Computed values

| crystal | space group | system | experiment | method | result |
|---|---|---|---|---|---|
| Na4Ca2O | #164 | - | - | r2SCAN | enthalpy of formation -0.8 eV/atom |
| MoRuSi | Pnma | - | - | r2SCAN | magnetic moment per atom 0.0 μB/atom |
| ordered Mg0.5Cd0.375Zn0.125Te | #81 | (102) facet | - | r²SCAN+rVV10 | surface energy per unit area 0.4 J/m^2 |
| ScV3O9 | C2/c | (100) surface | - | r²SCAN+rVV10 | surface energy per unit area 0.9 J/m^2 |
| LiRuO3 | R3c | - | - | r2SCAN | bulk modulus B 160 GPa |
| zinc-blende AlN | - | - | electronic permittivity 4.2 (zinc blende) | r2SCAN | electronic contribution to the dielectric constant from r2SCAN 4.26 |
| SrPbLuTaO6 | #4 | - | - | r2SCAN | magnetic moment per atom 0.0 μB/atom |
| VO2F | #9 | (111) facet | - | r2SCAN | surface energy per unit area 0.4 J/m^2 |
| RbBaYWO6 | #216 | temperature: 300 | - | Boltzmann equation in PET-MAD, on a structure that the potential relaxed and DFT didn't | κC/(κP + κC) at 300 K (phonon BTE, ML potential) 7.79 %; fractional four-phonon scattering rate Γ4/Γ_tot of heat-carrying phonons at 300 K from the Boltzmann transport equation (BTE) using an ML interatomic potential 10.7 %; phonon MFP at 50% of cumulative κL at 300 K from the Boltzmann transport equation with an MLIP 11.0 nm; MLIP lattice thermal conductivity in the a direction at 300 K from the phonon BTE 3.51 W m⁻¹ K⁻¹; MLIP-BTE κl ∥ b at 300 K 3.51 W m⁻¹ K⁻¹; κL along c at 300 K (MLIP-BTE) 3.51 W m⁻¹ K⁻¹ |
| MgTiN2 | Fd-3m | - | - | HSE06 | calculated energy gap 1.0 eV |
| Bi2SeS2 | #62 | - | - | r²SCAN+rVV10 | volume per atom 26 Å³/atom |
| Fe3O4 | Imma | - | Fe3O4 (Fd-3m): saturation magnetisation 0.603 T (bulk value) | r²SCAN+U | μ_0M_s 0.62 T |
| HfTi4W3 | #166 | - | - | r2SCAN | calculated energy gap 0.0 eV |
| SnW3O9 | #191 | - | - | r²SCAN, for the best-conducting or the mean polarisation | Epl of the lowest plasmon mode (best-conducting or average polarization) 2.66 eV |
| ordered Zr0.5Ti0.5NbO3N | #2 | - | - | DD-RSH-CAM with spin-orbit coupling | calculated lowest direct band-to-band transition energy minus band gap in DD-RSH-CAM 0.14 eV |
| RuGa3 | P42/mnm | temperature: 300 | thermal conductivity 7 W/(m K) (300 K, less the electrons' part, lattice part) | HSE06 | phonon thermal conductivity in the direction of highest conductivity at 300 K from HSE06 Boltzmann transport calculations 6.80 W m⁻¹ K⁻¹; orientation-averaged phonon thermal conductivity at 300 K excluding phonon-isotope scattering (BTE with the HSE06 hybrid functional) 6.67 W m⁻¹ K⁻¹; fractional four-phonon scattering rate Γ4/Γ_tot of heat-carrying phonons at 300 K from the HSE06 Boltzmann transport equation (BTE) 4.8 %; phonon mean-free-path at a normalised accumulated thermal conductivity of 0.5 at 300 K (Peierls–Boltzmann equation, HSE06) 58.3 nm; HSE06 lattice thermal conductivity in the a direction at 300 K from the phonon BTE 6.80 W m⁻¹ K⁻¹; κL along b at 300 K (BTE, HSE06) 6.80 W m⁻¹ K⁻¹ |